Computed values

[r2SCAN meta-GGA] rock-salt SnSe in Fm-3m: bulk modulus B0 = 55 GPa; vs experiment: SnSe (alpha-SnSe, GeS type, orthorhombic Pnma): bulk modulus = 31.1 GPa (synchrotron powder XRD in DAC)